When $\mathrm{Sb_{As}}$ (site 2 of 3) in Ni$_{3}$TiCa$_{2}$As$_{4}$ (C222) (1 in every 12 substituted) is calculated with PBEsol, the cell length a is 5.801 Å, the lattice parameter b is 5.809 Å, the c-axis length is 10.07 Å, the mean distance between the dopant and its 4 nearest neighbours is 2.479 Å and the change in cell volume per atom is 1.648 %.

We ran r²SCAN on $\mathrm{Ni_{Cr}}$ in CrMoWC$_{3}$ (P$\bar{6}$) (1 in every 6 substituted) and found that its cell length a is 4.940 Å, its c-axis length is 2.767 Å, its mean distance between the dopant and its 6 nearest neighbours is 2.169 Å and its change in cell volume per atom is 0.400 %.

We ran PBEsol on a (0001) surface slab of SnAg$_{3}$ (thickness: approx. 7 Å) and found that its cell length a is 5.934 Å, its avg. NN distance r$_{NN}$ is 2.932 Å and its thickness d from the bottommost to the topmost atom is 4.920 Å.

We ran r²SCAN on PtNbSi (Pnma) and found that its cell length a is 6.464 Å, its lattice parameter b is 3.819 Å and its c-axis length is 7.385 Å. In the lab, it shows a = 6.411, b = 3.817, c = 7.356 Å (diffraction, on the paper's own axes).

When $\mathrm{Nb_{La}}$ in T′-CuLa$_{2}$O$_{4}$ (I4/mmm) (1 in every 10 substituted) is calculated with r²SCAN, the cell length a is 4.000 Å, the c-axis length is 12.43 Å, the mean distance between the dopant and its 4 nearest neighbours is 1.947 Å and the change in cell volume per atom is -1.177 %.

When a sheet of N2S3Cl2 is calculated with r²SCAN, the cell length a is 5.490 Å, the lattice parameter b is 6.460 Å and the thickness d from the bottommost to the topmost atom is 2.749 Å.

We ran r²SCAN on Ga$_{3}$In$_{4}$Sb$_{7}$ (R3) and found that its cell length a is 11.91 Å and its c-axis length is 11.03 Å.

When SnHgEuS$_{4}$ (Ama2) is calculated with PBEsol, the cell length a is 10.17 Å, the lattice parameter b is 10.14 Å and the c-axis length is 6.562 Å.